DFT results

1. La2W2O9 in P-1: DFT (r2SCAN) E_form -3.03 eV per atom; vs experiment: formation enthalpy = -3707 kJ/mol
2. CsRu2Sb2 in I4/mmm: DFT (r2SCAN) E_form -0.23 eV per atom
3. Nb2MoCN2 in Pmm2: DFT (r2SCAN) E_form -0.92 eV per atom
4. monoclinic Al15Ti8O40As in No. 6: hybrid DFT (HSE06) E_form -3.05 eV per atom
5. monoclinic YCs3I6 in No. 14: PBE0 E_form -1.72 eV per atom
6. Ag15CuTa15NbO48 in R3: r²SCANh E_form -2.24 eV per atom
7. B2 RhY in No. 221: DFT (r2SCAN) E_form -0.87 eV per atom; vs experiment: formation enthalpy = -152 kJ/mol
8. triclinic Cu10MnPdP4O16 in No. 1: DFT (r2SCAN) E_form -1.30 eV per atom
9. monoclinic NpB6O12 in No. 15: r²SCAN+rVV10 E_form -2.63 eV per atom
10. MnFe3Si4 in R3: DFT (r2SCAN) E_form -0.28 eV per atom
11. orthorhombic Na2Si2O5 in No. 55: DFT (r2SCAN) E_form -2.62 eV per atom; vs experiment: Na2Si2O5 (phase not stated): formation enthalpy = -590.78 kcal/mol (single crystal, 298.15 K, HF solution calorimetry)
12. trigonal V2MgF12 in No. 159: r²SCAN+U+rVV10 E_form -3.02 eV per atom
13. Sr2V2AsO3 in P4/nmm: DFT (r2SCAN) E_form -2.30 eV per atom
14. tetragonal AlCd in No. 129: r²SCAN+rVV10 E_form 0.06 eV per atom
15. rhombohedral VSr3LiO6 in No. 167: DFT-PBEsol E_form -2.72 eV per atom
16. trigonal K3Ba70B24O72P23 in No. 164: DFT (r2SCAN) E_form -2.46 eV per atom